Calculated properties

dhcp La | r2SCAN+D4 | incompressibility: 23 GPa [lab value: bulk modulus = 24.3 GPa (300 K)]
W (Im-3m) | optB88-vdW | incompressibility: 307 GPa [lab value: bulk modulus = 310 GPa (soft)]
ZrSi2 (Cmcm) | B3LYP | incompressibility: 121 GPa
C15 GdAl2 | HSEsol | incompressibility: 85 GPa [lab value: bulk modulus = 75.3 GPa]
orthorhombic lead hafnium oxide PbHfO3 (Pbam) | PBEsol | incompressibility: 134 GPa [lab value: bulk modulus = 142 GPa (orthorhombic perovskite)]
tetragonal cobalt fluoride CoF2 (P4_2/mnm) | vdW-DF-cx | incompressibility: 110 GPa [lab value: bulk modulus = 108.7 GPa]
Ru | vdW-DF-cx | incompressibility: 344 GPa [lab value: bulk modulus = 320 GPa]
huntite-type GdFe3(BO3)4 | revPBE+D3 (remark: D3 may have made this false) | incompressibility: 155 GPa
orthorhombic FeOCl (Pmmn) | vdW-DF2 | incompressibility: 39 GPa [lab value: bulk modulus = 45 GPa (FeOCl type, 6 K, XRD equation of state)]
GdFeO3 (Pnma) | r2SCAN+U, under hydrostatic pressure | incompressibility: 191 GPa [lab value: bulk modulus = 182 GPa (GdFeO3-type perovskite, isothermal, from high-pressure compression)]
rock-salt YS | PET-OMat, Reuss's bound at 300 K, on a structure that the potential relaxed and DFT didn't | incompressibility: 85 GPa [lab value: bulk modulus = 96.95 GPa]
rhombohedral B4C | MS2 | incompressibility: 242 GPa [lab value: bulk modulus = 253.7 GPa (298 K)]